Simulation summary

crystal  space group  case  measured  theory  remark  result
(110) MgNb2Rh3 surface  P4/mmm, #123  film thickness 8.3 Å  -  DFT-PBEsol  -  work function 4.5 eV
Sc6Ag5Cu  Immm, #71  neutral scandium vacancy (VSc) (next to 6 Ag, 2 Cu and 6 Sc), simulation box of 24 atoms  -  HSEsol  -  density of states within about 0.4 eV of the Fermi level 0.625 states/eV per atom
(110) Sc4OsCl4 surface  C2/c, #15  film thickness 15.9 Å  -  DFT (r2SCAN)  -  surface energy 0.2 J/m2
PdIn  Pm-3m, #221  substitutional sodium on the indium site (NaIn), 1 out of 16  -  BEEF-vdW  -  density of states within about 0.4 eV of the Fermi level 0.383 states/eV per atom
LaIrCoSi2  I-4m2, #119  substitutional manganese on the cobalt site (MnCo), 1 out of 5  -  DFT (r2SCAN)  -  substitution energy 0.5 eV
Pd5Zn  P-62m, #189  neutral palladium vacancy (VPd) (next to 10 Pd and 2 Zn), palladium-rich, 36 atoms/cell  -  DFT-PBEsol  -  defect formation energy 1.5 eV
(110) Co4ZnGa3 surface  P4/mmm, #123  film thickness 6.0 Å  -  DFT (r2SCAN)  -  density of states within about 0.2 eV of the Fermi level 0.401 states/eV per atom; spin polarisation near the Fermi level -7.28 %; largest spin moment on one atom 1.582 μB
CuRh2O4  Fd-3m, #227  -  CuRh2O4 (I41/amd): ordered moment = 0.56 μB (for Cu, reduced by quantum fluctuations, at 4 K, by neutron diffraction, on a powder)  DFT (r2SCAN)  -  density of states within about 0.4 eV of the Fermi level 0.685 states/eV per atom; spin polarisation near the Fermi level -45.90 %; largest spin moment on one atom 0.370 μB
In3GaPSb3  Cm  -  -  SevenNet-l3i5 (machine-learned potential)  -  lowest optical phonon at the zone centre (negative if imaginary) 36.00 cm⁻¹
(111) Mg2RuH6 surface  Fm-3m, #225  film thickness 11.4 Å  -  SCAN  -  theoretical smallest direct gap 3.600 eV
(11-20) Hf3TiAs4 surface  P3m1, #156  film thickness 5.6 Å  -  SOGGA  -  work function 4.1 eV
Ti5In2  C2/m  neutral H interstitial, 28-atom cell, Ti-rich  -  MACE-MPA-0 (machine-learned potential)  -  defect formation energy -0.7 eV
(11-20) Au3Zn surface  P-6m2, #187  film thickness 7.3 Å  -  DFT (LDA)  doubtful: it includes the strain energy of another functional's geometry  surface energy 1.7 J/m2
TaW2  I4/mmm, #139  -  -  HISS  -  density of states within about 0.4 eV of the Fermi level 0.399 states/eV per atom
Ca2Co4Ga5Ge  Cm  close pair  -  DFT (r2SCAN)  -  shortest distance between the two Ge atoms 2.588 Å
Hf3C2Sb  P63/mmc  neutral Hf interstitial, 36-atom cell  -  r2SCAN+SOC  -  density of states within about 0.4 eV of the Fermi level 0.330 states/eV per atom
K5AuCl4  C2/m, #12  -  -  PET-OMat-S+D3(BJ) (machine-learned potential)  -  energy of formation -1.8 eV/atom
ZrSiTe  P4/nmm, #129  nanosheet, 2-layer  -  DFT (LDA)  doubtful  work function 4.9 eV
La5Ni2Al  Fmmm, #69  substitutional copper on the nickel site (CuNi), 1 out of 8  -  DFT-PBEsol  -  lattice constant a 11.24 Å; lattice constant b 11.15 Å; lattice constant c 13.29 Å; mean distance from the doped site to its 9 nearest neighbours 3.057 Å; change in volume per atom 0.662 %
(110) IrRhZnSn surface  F-43m, #216  film thickness 8.8 Å  -  DFT (r2SCAN)  -  density of states within about 0.2 eV of the Fermi level 0.541 states/eV per atom
VCo3  Pm-3m  (111) surface, 4.0 Å film  -  PBEsol+SOC  doubtful  surface energy 2.8 J/m2
Ba4ScNb3O12  Im-3m, #229  -  -  PBEsol+DMFT  -  largest lasting moment of a d shell in the paramagnet 0.279 μB; largest instantaneous moment of a d shell 1.438 μB
(001) Pt2Cu surface  Cmcm, #63  film thickness 9.7 Å  -  DFT-PBEsol  -  surface energy 2.2 J/m2
NbAs2  C2/m, #12  substitutional gallium on the arsenic site (GaAs) (8-fold site), 1 out of 24  -  hybrid DFT (HSE06)  doubtful: it includes the strain energy of another functional's geometry  substitution energy 1.8 eV